Simulation summary

Formula  Space group  System  Method  Remark  Result  experiment
manganese aluminum oxide spinel  -  -  HSE06  -  calculated direct gap E$_g$,dir 4.577 eV; largest atomic spin magnetic moment 3.989 μB  ordered moment = 3.58 μB (spinel, for Mn, 4.2 K, tetrahedral site, inversion 0.042, not corrected for inversion, neutron diffraction)
trilithium bismuthide  P6$_3$/mmc, #194  -  PW91  -  orientationally averaged effective hole mass (harmonic average) 0.234 mₑ  -
CuPt-ordered GaP$_{0.5}$As$_{0.5}$  -  -  r²SCAN+D3(BJ)  doubtful: it includes the strain energy of another functional's geometry  energy relative to the P$\bar{4}$m2 ordering 1.507 meV per atom  -
Mn$_2$Co$_4$GaSi  R$\bar{3}$m, #166  -  r2SCAN  -  electronic density of states near the Fermi level (within about 0.2 eV) 0.381 states/eV per atom; spin polarization ratio near the Fermi energy 72.13 %; largest atomic spin magnetic moment 2.934 μB  -
calcium monoselenide  Fm$\bar{3}$m, #225  on the lattice of CaS  HSE06@PBE  -  calculated direct gap E$_g$,dir 3.961 eV  unstrained CaSe (Fm-3m): smallest direct gap = 4.9 eV (at an unstated temperature)
rhombohedral caesium germanium bromide  R3m, #160  -  MACE-MPA-0 (machine-learned potential)  -  cell volume per atom 38.9 A^3/atom  -
TaNbN2  P-6  -  PBE  -  ΔH$_f$ -1.19 eV per atom  -
Si$_3$CGe$_2$  Cm, #8  +2% biaxial strain in the (010) plane, other dimensions held  WC  -  electronic density of states near the Fermi level (within about 0.4 eV) 0.147 states/eV per atom  -